Q: What does GFN1-xTB (tight binding) give for niobium disulphide (R3̄m)?
A: The lowest q = 0 optical phonon frequency ν_opt (minus sign if imaginary) is 158.7 cm^-1.

Q: What does DFT (r2SCAN) give for tetragonal strontium dicarbide (-1.5% uniaxial strain along [110])?
A: The lowest q = 0 optical phonon frequency ν_opt (minus sign if imaginary) is 190.6 cm^-1.

Task: estimate the DFT-PBEsol result for Zr5CN4 (R-3m) (at 6 GPa).
Answer: mean atomic volume 11.7 Å³/atom

Q: What does MACE-MPA-0 (machine-learned potential) give for In₂N₃Y (Immm) (remark: without LO-TO splitting)?
A: The maximum zone-center phonon frequency (no LO-TO splitting) is 455 cm^-1.

Task: estimate the DFT (r2SCAN) result for CNbW (P3m1) (-1% uniaxial strain along [11-20]).
Answer: average DOS within approximately ±0.2 eV of the Fermi level 0.347 states/eV per atom and average electron speed at the Fermi level 6.662 10⁵ m/s

Q: What does DFT-PBE give for Co₅SbTm (Pnma)?
A: The mean atomic volume is 14.1 Å³/atom.

Q: What does PBE+D3 give for wurtzite indium(III) antimonide (P6₃mc) (+1.6% uniaxial strain along [1-100]) (remark: without LO-TO splitting)?
A: The maximum zone-center phonon frequency (no LO-TO splitting) is 173 cm^-1.
Measurements on unstrained InSb (zinc blende, F-43m) find a highest zone-centre phonon of 180 cm⁻¹ (Raman spectroscopy).

Task: estimate the SevenNet-0 (machine-learned potential) result for PtNiGeSi (Pm).
Answer: lowest q = 0 optical phonon frequency ν_opt (minus sign if imaginary) 50.07 cm^-1

Q: What does MS2 give for delafossite AgLuO₂ (R3̄m)?
A: The me* is 0.50 m0.

Q: What does DFT-PBE give for Mn₂MoO₇Sn (Cm)?
A: The calculated band-gap energy is 0.48 eV.

Q: What does MACE-MPA-0 (machine-learned potential) give for Cd3S2Se (P3m1) (+2% uniaxial strain along [0001])?
A: The strain energy Es is 1.942 meV per atom and the uniaxial stress (+ tensile, − compressive) is 1.159 GPa.

Task: estimate the PBE0@PBE result for ordered Ga₀.₁₂₅Al₀.₈₇₅N (Cm).
Answer: calculated band-gap energy 5.83 eV

Task: estimate the DFT (r2SCAN) result for CNb₂Si (Pmmn).
Answer: average DOS within approximately ±0.2 eV of the Fermi level 0.508 states/eV per atom

Task: estimate the Stillinger-Weber (force field) result for ordered HgTe₀.₇₅Se₀.₂₅ (P4̄3m) (+0.8% uniaxial strain along [110]).
Answer: mean atomic volume 32.3 Å³/atom

Q: What does DFT-PBEsol give for Co6TiSiGe5 (P6mm) (at 5 GPa)?
A: The net spin moment is 0.03 μ_B/atom.

Q: What does HSE06@PBE give for AlAs₃Ga₂ (Cm)?
A: The calculated band-gap energy is 1.17 eV.

Q: What does PBE0+D3(BJ) give for β-silicon nitride (P6₃/m)?
A: The calculated band-gap energy is 6.45 eV.
Measurements on Si3N4 (amorphous) find a band gap of 5.0 eV (approximate value).

Task: estimate the DFT-PBE result for ordered Sn₀.₁₂₅Si₀.₈₇₅ (P4̄3m) (on the lattice of GeSi7).
Answer: ⟨dNN⟩ 2.368 Å and mean Sn-site bond distance (CN = 4) 2.503 Å

Task: estimate the DFT-PBEsol result for Zn3S2Se (P3m1) (+3.6% biaxial strain in the (0001) plane, other dimensions held).
Answer: calculated band-gap energy 1.21 eV

Q: What does DFT (LDA) give for NiPt₂ (Fm3̄m)?
A: The average DOS within approximately ±0.2 eV of the Fermi level is 1.632 states/eV per atom, the average electron speed at the Fermi level is 2.197 10⁵ m/s, the spin polarisation of the electronic states near the Fermi level is -15.98 % and the highest spin magnetic moment among all atomic sites is 0.670 μB.

Q: What does MACE-MPA-0 (machine-learned potential) give for ordered Zr₀.₅Hf₀.₅N (P4/mmm)?
A: The mean atomic volume is 11.9 Å³/atom.

Q: What does LAK give for neodymium oxybromide (P4/nmm) (remark: not the ground state)?
A: The calculated band-gap energy is 0.00 eV.

Q: What does PBE+D3(BJ) give for CLi (Immm) (+1.5% biaxial strain in the (001) plane) (remark: without LO-TO splitting)?
A: The maximum zone-center phonon frequency (no LO-TO splitting) is 1859 cm^-1.
In experiments on unstrained CLi (Immm), the highest zone-centre phonon is 1872 cm⁻¹ (powder, Raman at room temperature).

Q: What does DFT-PBEsol give for rock-salt cesium iodide (+3% biaxial strain in the (111) plane, other dimensions held)?
A: The static dielectric constant is 6.3.
When unstrained CsI (Pm-3m) is measured, the static permittivity is 6.31.

Task: estimate the RPBE result for tungsten phosphide (P6̄m2) (at 2.5 GPa).
Answer: average DOS within approximately ±0.2 eV of the Fermi level 0.370 states/eV per atom and average electron speed at the Fermi level 6.994 10⁵ m/s

Q: What does PET-OMat-S (machine-learned potential) give for ZnHfF6 (Fm-3m) (-2.4% biaxial strain in the (110) plane)?
A: The strain energy Es is 7.777 meV per atom and the average in-plane normal stress (+ tensile, − compressive) is -3.219 GPa.

Task: estimate the DFT-PBE result for Mn₂Na₇Sb₅ (P2₁/m).
Answer: a-axis lattice constant 7.232 Å, length of lattice vector b 14.05 Å, unit cell dimension c 8.234 Å and β (conventional cell) 115.6 °

Task: estimate the LAK result for SrCaAsI (Pmm2) (+1% biaxial strain in the (001) plane, other dimensions held).
Answer: direction-averaged hole mass mh (harmonic mean) 0.932 m0

Q: What does MACE-MPA-0 (machine-learned potential) give for AlFePdRh (Pmmm) (remark: not the ground state)?
A: The compression modulus is 186 GPa.

Q: What does DFT-PBEsol give for mu-phase Fe₆Ta₇ (+0.8% biaxial strain in the (0001) plane)?
A: The average DOS within approximately ±0.4 eV of the Fermi level is 1.099 states/eV per atom, the spin polarisation of the electronic states near the Fermi level is -13.30 %, the highest spin magnetic moment among all atomic sites is 1.145 μB, the strain energy Es is 2.336 meV per atom and the average in-plane normal stress (+ tensile, − compressive) is 3.131 GPa.

Q: What does LAK give for CGe₄Si₃Sn₂ (R3m) (+3% biaxial strain in the (0001) plane)?
A: The average DOS within approximately ±0.2 eV of the Fermi level is 0.061 states/eV per atom, the strain energy Es is 21.32 meV per atom and the average in-plane normal stress (+ tensile, − compressive) is 4.768 GPa.

Task: estimate the HSE06@PBE result for GeHgLi₂O₄ (C222₁) (+3% uniaxial strain along [010], other dimensions held).
Answer: calculated band-gap energy 2.95 eV